r²SCAN gives a nanosheet of manganese phosphorus trisulfide (remark: doubtful) a work function φ of 4.5 eV.
Experimentally, unstrained CaF2 (Fm-3m) has a volume of 13.59 Å³/atom (298 K, diffraction). PBE gives cubic calcium fluoride ((001)-plane biaxial strain: -1%) an average volume per atom of 14 A^3/atom.
PBEsol gives Mg2Ag2CO (R3m, no. 160) (using the Na2Mg2CO cell parameters) an average nearest-neighbour interatomic distance of 2.281 angstrom and a first-shell ⟨d⟩ at the Ag site of 2.649 angstrom.
HSE06@PBE gives SiGe5N8 (Pm, no. 6) (uniaxial ε_[010] = -1.5%, ε_⊥ = 0) a calculated energy band gap of 4.1 eV.